{"compound": "hexagonal diamond Si", "experimental value": "highest zone-centre phonon 516 cm⁻¹ (4-layer polytype, powder, Raman at room temperature)", "method": "GFN1-xTB (tight binding)", "remark": "without LO-TO splitting", "highest-frequency Γ mode without LO–TO splitting [cm-1]": 439}
{"compound": "Cs2MnCl5Br", "space_group": "I4mm", "system": "spins 120° spiral", "method": "HSE12s", "net spin moment [μB per atom]": 0.00}
{"compound": "rhombohedral Ga4Te2SeS", "space_group": "R3m, no. 160", "method": "rVV10", "minimum optical phonon frequency ω_min at the Γ point (imaginary modes negative) [cm-1]": 19.99}
{"compound": "cubic AlPtCoTi", "space_group": "F-43m, no. 216", "system": "-1.2% uniaxial strain along [001]", "method": "PET-OMat-S (machine-learned potential)", "cell volume per atom [A^3/atom]": 14.1}